DFT results

Calculations on KWSe2 (space group P-1) with r²SCAN (remark: without LO-TO splitting) yield a top zone-centre optical mode of 298 cm^-1. With r²SCAN, we obtain for LaSbO3 (space group P21/c) (remark: without LO-TO splitting) a top zone-centre optical mode of 783 cm^-1. With HSE06+D3, we obtain for wurtzite InAs (space group #186) (remark: without LO-TO splitting) a top zone-centre optical mode of 226 cm^-1. Experimentally, InAs (P63mc) has a highest zone-centre phonon of 217.2 cm⁻¹ (nanostructure, 78 K, Raman scattering). Calculations on LiAl(CN<sub>2</sub>)<sub>2</sub> (space group #12) with HSE (remark: without LO-TO splitting) yield a top zone-centre optical mode of 2193 cm^-1. With r2SCAN+rVV10, we obtain for Ca<sub>5</sub>MgP<sub>4</sub> (space group #62) (remark: without LO-TO splitting) a top zone-centre optical mode of 368 cm^-1. With r²SCAN, we obtain for Li<sub>2</sub>MgTiO<sub>4</sub> (space group #82) (remark: without LO-TO splitting) a top zone-centre optical mode of 743 cm^-1. With HSE, we obtain for gamma-TeO<sub>2</sub> (remark: without LO-TO splitting) a top zone-centre optical mode of 843 cm^-1. As measured, TeO2 (P41212) has a highest zone-centre phonon of 786 cm⁻¹ (at 85 K, by Raman scattering, on a single crystal). Calculations on ordered Ge<sub>0.875</sub>Si<sub>0.125</sub>AsSe (space group #43) with r2SCAN+rVV10 (remark: without LO-TO splitting) yield a top zone-centre optical mode of 436 cm^-1. With r²SCAN, we obtain for wurtzite GaN (space group P63mc) (remark: without LO-TO splitting) a top zone-centre optical mode of 696 cm^-1. Experiment gives it a highest zone-centre phonon of 692 cm⁻¹ (300 K, inelastic x-ray scattering). Calculations on Te<sub>3</sub>O<sub>5</sub>F<sub>2</sub> (space group #4) with r2SCAN+rVV10 (remark: without LO-TO splitting) yield a top zone-centre optical mode of 803 cm^-1. With r2SCAN+rVV10, we obtain for RaSrMg<sub>2</sub>S<sub>4</sub> (space group #8) (remark: without LO-TO splitting) a top zone-centre optical mode of 407 cm^-1. Calculations on SrMgZn4P4 (space group P21/m) with r²SCAN (remark: without LO-TO splitting) yield a top zone-centre optical mode of 342 cm^-1. Calculations on SrBe3O4 (space group P-62c) with r2SCAN+rVV10 (remark: without LO-TO splitting) yield a top zone-centre optical mode of 1012 cm^-1. With r²SCAN, we obtain for BaZnF<sub>4</sub> (space group #36) (remark: without LO-TO splitting) a top zone-centre optical mode of 485 cm^-1. Calculations on BeAl<sub>2</sub>Po<sub>4</sub> (space group #82) with r2SCAN+rVV10 (remark: without LO-TO splitting) yield a top zone-centre optical mode of 431 cm^-1. With r2SCAN+rVV10, we obtain for Ga3IrSeS2 (space group Cm, #8) (remark: without LO-TO splitting) a top zone-centre optical mode of 359 cm^-1. With r²SCAN, we obtain for ferruccite (NaBF<sub>4</sub>) (remark: without LO-TO splitting) a top zone-centre optical mode of 1106 cm^-1. With r²SCAN, we obtain for KLiBr2 (space group Cmc21) (remark: without LO-TO splitting) a top zone-centre optical mode of 359 cm^-1. With r2SCAN+rVV10, we obtain for PbTiO<sub>3</sub> (space group #167) (remark: without LO-TO splitting) a top zone-centre optical mode of 810 cm^-1. In experiments on PbTiO3 (tetragonal perovskite, P4mm), the highest zone-centre phonon is 626.8 cm⁻¹ (ceramic, 300 K, unpolarised Raman). Calculations on Ni2In-type BaH<sub>2</sub> with HSE06+D3 (remark: without LO-TO splitting) yield a top zone-centre optical mode of 1060 cm^-1. Calculations on delafossite CuScO<sub>2</sub> (space group #166) with HSE (remark: without LO-TO splitting) yield a top zone-centre optical mode of 701 cm^-1. With r²SCAN, we obtain for RaCaPb2F8 (space group P4/mmm, #123) (remark: without LO-TO splitting) a top zone-centre optical mode of 350 cm^-1. Calculations on SrCO3 (space group P63mc) with r²SCAN (remark: without LO-TO splitting) yield a top zone-centre optical mode of 1473 cm^-1. Measurements on SrCO3 (Pnma) find a highest zone-centre phonon of 1546 cm⁻¹ (298 K, Raman spectroscopy). Calculations on KZnAs (space group #194) with r²SCAN (remark: without LO-TO splitting) yield a top zone-centre optical mode of 241 cm^-1.